| Crystal | Symmetry | System | Theory | Remark | Volume [Å³ per atom] | measured |
|---|---|---|---|---|---|---|
| RuNi$_3$Si$_8$ | Cmmm | - | r²SCAN | - | 13.4 | - |
| Na$_2$SnWO$_6$ | R$\bar{3}$ | - | PBEsol | - | 11.8 | - |
| sodium chromium oxide (NaCrO$_2$) | C2/m | - | PET-OMat-S (machine-learned potential) | - | 10.7 | - |
| InAlO$_3$ | C2/m | - | rSCAN | - | 10.8 | - |
| wurtzite CdS | P63mc | - | SCAN | - | 25.3 | volume = 25.12 Å³/atom (diffraction) |
| WMoSeTe$_2$S | P3m1 | +1.5% biaxial strain parallel to (0001) | rev-vdW-DF2 | - | 22.5 | - |
| CuAl$_5$ | Pmmn | external pressure of 3 GPa | PBEsol | - | 14.9 | - |
| LaScAl$_2$O$_6$ | I$\bar{4}$2m | external pressure of 1.5 GPa | SCAN | - | 10.1 | - |
| ordered GeSe$_{0.5}$Te$_{0.5}$ | R$\bar{3}$m | external pressure of 1 GPa | PBE | - | 24.4 | - |
| InNaO | P4/mmm | - | PBE | - | 17.9 | - |
| chalcopyrite ZnGeAs2 | I-42d | - | PBE | - | 23.5 | volume = 22.40 Å³/atom (diffraction) |
| zinc germanium dinitride (ZnGeN$_2$) | P3m1 | - | PET-OMat-S (machine-learned potential) | - | 12.0 | ZnGeN2 (Pna21): volume = 11.40 Å³/atom (diffraction) |
| Pt3NiSi4 | Cmc21 | - | PBEsol | - | 14.2 | - |
| BaPbZrHfO$_6$ | P4mm | - | SevenNet-0 (machine-learned potential) | - | 15.0 | - |
| PbGe | P63/mmc | - | PET-MAD-S 1.6 (machine-learned potential) | doubtful: it relaxed to a cell whose proportions differ from the given one's by over 8% | 27.0 | - |
| InS | Fm-3m | - | PBE+D3(BJ) | - | 22.1 | InS (Pnnm): volume = 23.29 Å³/atom (diffraction) |